K6MnSe4 (P63mc): theory against experiment

### Lattice constant c
| source | value | notes |
|---|---|---|
| DFT (PBEsol) | 7.87 Å | calculated |
| experiment | 7.885 Å | diffraction |

### Volume
| source | value | notes |
|---|---|---|
| r²SCAN+rVV10 | 32.13 Å³/atom | calculated |
| experiment | 32.69 Å³/atom | diffraction |

### Lattice constant a
| source | value | notes |
|---|---|---|
| DFT (PBEsol) | 10.14 Å | calculated |
| experiment | 10.263 Å | diffraction |